Computed values

Q: What does PBEsol give for cubic perovskite PbGeO$_{3}$ (remark: without LO-TO splitting)?
A: The highest phonon wavenumber at q = 0 (without LO–TO splitting) is 558 cm⁻¹.

Task: estimate the LDA result for PdPb$_{2}$ (I4/mcm) (+4.5% (001) biaxial strain, out-of-plane dimension fixed).
Answer: electronic DOS in a window of about ±0.2 eV centered on the Fermi energy 0.565 states/eV per atom

Task: estimate the PET-OMat-S+D3(BJ) (machine-learned potential) result for hexagonal Gd$_{2}$O$_{3}$ (P$\bar{3}$m1).
Answer: volume 14.1 Å³/atom
As measured, Gd2O3 (Ia-3) has a volume of 15.70 Å³/atom (diffraction).

Task: estimate the rev-vdW-DF2 result for Mo$_{2}$STe$_{3}$ (P3m1) (-1% isotropic strain within the (0001) plane).
Answer: lattice strain Δd/d$_{0}$ of the (0001) planes 0.491 %

Q: What does PBE give for Si$_{2}$GeSn (P3m1) (-2% isotropic strain within the (0001) plane)?
A: The volume is 24.1 Å³/atom.

Q: What does PBEsol give for HfSn$_{2}$GeO$_{8}$ (Pm)?
A: The m$_{h}$* (harmonic average over directions) is 2.365 mₑ, the G$_{VRH}$ is 44.36 GPa, the Hill Young's modulus E$_{H}$ is 122.3 GPa, the VRH Poisson's ratio is 0.379 and the speed of sound (longitudinal, polycrystalline) is 5.901 km s⁻¹.

Task: estimate the PBEsol result for CoZnO$_{2}$ (Cm).
Answer: volume 11.4 Å³/atom

Q: What does LDA give for Si (at 1.5 GPa) (remark: without LO-TO splitting)?
A: The highest phonon wavenumber at q = 0 (without LO–TO splitting) is 521 cm⁻¹.
Experimentally, Si (diamond cubic, Fd-3m) at ambient pressure has a highest zone-centre phonon of 520 cm⁻¹ (single crystal, micro-Raman).

Task: estimate the MACE-MPA-0 (machine-learned potential) result for In$_{2}$GaPSb$_{2}$ (Imm2).
Answer: ΔH$_{f}$ -0.14 eV per atom

Q: What does LAK give for BaLaBi (I4/mmm) (remark: doubtful: it includes the strain energy of another functional's geometry)?
A: The ΔH$_{f}$ is -0.80 eV per atom.

Q: What does MACE-MPA-0 (machine-learned potential) give for Y$_{2}$Sc$_{2}$InN$_{5}$ (C2/m)?
A: The volume is 13.1 Å³/atom.

Task: estimate the PBE result for Sb$_{4}$AlGaN$_{6}$ (Cm).
Answer: ΔH$_{f}$ 0.13 eV per atom

Task: estimate the r2SCAN result for MoSiAs (P4/nmm).
Answer: wavenumber of the lowest-lying optical phonon at the Brillouin zone centre (negative if imaginary) 125.5 cm⁻¹

Q: What does LDA give for 2H-WS$_{2}$ (P6$_{3}$/mmc)?
A: The ΔH$_{f}$ is -1.05 eV per atom.
In experiments on it, the formation enthalpy is -259.4 kJ/mol (thermochemical tables).

Task: estimate the LDA result for Ga3SbN4 (P-43m) (remark: doubtful: it includes the strain energy of another functional's geometry).
Answer: ΔH$_{f}$ -0.17 eV per atom

Q: What does r2SCAN give for Na$_{2}$Ti$_{2}$VO$_{7}$ (P2$_{1}$/m)?
A: The highest spin moment of any atom is 1.010 μ_B.

Q: What does LDA give for HfTa$_{3}$C$_{2}$N$_{2}$ (P3m1) (remark: doubtful: it includes the strain energy of another functional's geometry)?
A: The ΔH$_{f}$ is -0.86 eV per atom.

Q: What does vdW-DF-C09 give for VIrSi (P-62m)?
A: The total magnetic moment per atom is 0.42 μ_B/atom.

Q: What does PBE give for an ultrathin sheet of WTe$_{2}$ (biaxial in-plane strain ε = +0.8%)?
A: The E$_{strained}$ − E$_{unstrained}$ is 1.308 meV per atom and the average in-plane stress (tensile positive) is 0.812 N/m.

Task: estimate the MEAM (force field) result for wurtzite SiC (+2% (11$\bar{2}$0) biaxial strain, out-of-plane dimension fixed) (remark: without LO-TO splitting).
Answer: highest phonon wavenumber at q = 0 (without LO–TO splitting) 1193 cm⁻¹
Experiment gives unstrained SiC (3-layer polytype, F-43m) a highest zone-centre phonon of 795 cm⁻¹ (Raman).

Q: What does SevenNet-l3i5 (machine-learned potential) give for Ba$_{2}$TiWO$_{6}$ (P4/mmm)?
A: The bulk modulus is 156 GPa.

Task: estimate the LDA result for In5GaP6 (P3m1).
Answer: m$_{h}$* (harmonic average over directions) 0.157 mₑ

Q: What does rev-vdW-DF2 give for MgRuAs$_{2}$ (R3m)?
A: The volume is 23.4 Å³/atom.

Q: What does r2SCAN+D3(BJ) give for NbWMo$_{2}$S$_{8}$ (Imm2) (-0.5% isotropic strain within the (010) plane)?
A: The lattice parameter a is 3.196 Å, the length of lattice vector b is 24.47 Å, the unit cell dimension c is 5.543 Å, the theoretical density is 5.555 g/cm^3, the mean nearest-neighbor separation is 2.406 Å and the min. S–1NN distance is 2.397 Å.